Within r²SCAN, rhombohedral Y₄Hf₄N₇F in R3m, #160 (no spin) is found to have a V/N of 13 Å³ per atom.
Within r2SCAN+rVV10, Ruddlesden–Popper Sr₃Ti₂O₇ in I4/mmm, #139 is found to have a V/N of 13 Å³ per atom. In the lab, Sr3Ti2O7 (I4/mmm) shows a volume of 12.92 Å³/atom (diffraction).
Within r²SCAN, rhombohedral Al₂S₃ (aluminum sulfide) in R3̄c, #167 is found to have a V/N of 17 Å³ per atom.
hexagonal Sc-Pd-Sn compound ScPdSn in P6̄2c, #190 was studied in r²SCAN, where its V/N equals 19 Å³ per atom.